r2SCAN meta-GGA run on ordered VS0.5Se1.5 in P3m1 finished: electronic density of states near the Fermi level (within about 0.2 eV) = 0.206 states/eV per atom, spin polarisation in the vicinity of the Fermi level = -43.70 %, maximum local spin moment = 0.971 Bohr magnetons
PET-OMAD-S (machine-learned potential) run on Hf3NbN4 in R-3m finished: lowest ω_opt(Γ) (< 0 if imaginary) = 94.16 cm^-1
r2SCAN meta-GGA run on ordered Ga0.5Al0.5Sb in P-4m2 (remark: without LO-TO splitting) finished: highest Γ-point phonon frequency = 329 cm^-1
DFT-LDA run on Pb3SiS8 in R-3m, +0.8% biaxial strain in the (0001) plane finished: mean atomic volume = 23.5 Å³/atom
PET-OMat-S (machine-learned potential) run on ordered InSe0.5S0.5 in Cm, Cm ordered phase, 67% dissimilar pairs (remark: doubtful: it includes the strain energy of another functional's geometry) finished: configurational energy relative to the ordered Cm structure containing 39% unlike pairs = -1.669 meV/atom
revPBE run on 4H-Ag in P63/mmc finished: mean atomic volume = 18.4 Å³/atom [expt.: volume = 18.04 Å³/atom (diffraction)]
DFT (PBEsol) run on ordered Cd0.5Zn0.5S0.5Se0.5 in Pmm2, under biaxial strain of +0.75% in the (100) plane finished: lowest ω_opt(Γ) (< 0 if imaginary) = 59.81 cm^-1
DFT (PBE) run on NiIn3 in P4/mmm finished: mean atomic volume = 21.5 Å³/atom